Computed values

Sn3ZnO4 [Pmm2], sheet, 2 layers by HSEsol (remark: doubtful) => IP 5.22 eV
Ta2O5 [Cmmm], (010) surface, 19.5 Å film by LDA => IP 5.94 eV
orthorhombic GeS, 2D sheet, 3-layer stack by rev-vdW-DF2 => IP 5.11 eV [experimental value: GeS (orthorhombic (GeS-type, Pnma)): ionisation energy 5.7 eV (photoemission)]
(010) InGaAlAs3 surface [Imm2], 6.2 Å thick layer by RPBE => IP 4.92 eV
(010) LiBC5 surface [Amm2], 11.5 Å thick layer by PBEsol+D3(BJ) => IP 5.05 eV
(11-20) InAlPSb surface [R3m], 10.7 Å thick layer by r²SCAN => IP 5.24 eV
(11-20) In2PSb surface [P3m1], 13.3 Å thick layer by r²SCAN => IP 4.88 eV
(001) tetragonal gamma-LiAlO2 surface, 4.7 Å thick layer by revTPSS => IP 6.06 eV
(100) β-GaAlO3 surface, 5.9 Å thick layer by PBE+D3(BJ) => IP 6.85 eV
InN [F-43m], (110) surface, 14.1 Å film by revTPSS => IP 5.15 eV
InGaP2 [Pmn21], (100) surface, 4.0 Å film by LDA => IP 5.77 eV
(11-20) MgCd2O3 surface [P3m1], 8.7 Å thick layer by PBE => IP 5.49 eV
ZnPS3 [C2/m], 2D sheet, 2-layer stack by PBE+D3(BJ) => IP 6.00 eV
(100) TaNbO5 surface [Pmn21], 7.7 Å thick layer by revTPSS => IP 6.49 eV
(11-20) Al2CS surface [R3m], 10.4 Å thick layer by HSE06@PBE => IP 5.31 eV
ZrSn2PtSe8 [P2/m], sheet, 2 layers by r2SCAN+D3(BJ) => IP 6.09 eV
(010) Hg2Zn3S4Se surface [Imm2], 5.9 Å thick layer by HSE06 => IP 5.86 eV
(001) tetragonal scheelite BiVO4 surface, 11.6 Å thick layer by r²SCAN => IP 7.51 eV
(10-10) wurtzite InP surface [P63mc], 14.4 Å thick layer by PBEsol => IP 5.14 eV [experimental value: InP (phase not stated): ionisation energy 5.69 eV (photothreshold)]
SnSeS, slab cut parallel to the (110) plane, ~8 Å slab cut parallel to {100} of the cubic parent structure, with Te occupying the outermost S sites by PBEsol => IP 5.39 eV
(110) CaO surface, 5.1 Å thick layer by PBE+D3(BJ) => IP 3.26 eV
(010) MgZnO2 surface [Pmc21], 16.8 Å thick layer by r2SCAN+rVV10 => IP 5.17 eV
(11-20) Ag2BrI surface [R3m], 6.7 Å thick layer by PBEsol => IP 5.75 eV
(100) Sr2ZrTiO6 surface [I4/m], 5.6 Å thick layer by PBE => IP 5.36 eV
CuI [P3m1], 2D sheet, 2-layer stack by PBE+D3 => IP 4.74 eV [experimental value: CuI (F-43m): ionisation energy 6 eV (photoemission threshold)]
(010) HfZrO4 surface [P21/m], 7.2 Å thick layer by LDA => IP 6.31 eV
(100) cristobalite-type BAsO4 surface, 9.0 Å thick layer by PBEsol => IP 8.46 eV
GeSiO4 [Cmmm], (100) surface, 6.1 Å film by HSE06@PBE => IP 9.60 eV
(100) PbCdSe2 surface [Pmn21], 8.1 Å thick layer by PBE => IP 5.18 eV
(11-20) Cd3Se2Te surface [P3m1], 6.7 Å thick layer by HSE06@PBE => IP 6.03 eV
Ge2SSe [P21/m], 2D sheet, 1L by PBEsol => IP 4.80 eV [experimental value: Ge2SSe (alloy, Pnma): ionisation energy 5.6 eV (XPS)]
(11-20) rhombohedral GeTe surface, 6.3 Å thick layer by r²SCAN => IP 5.11 eV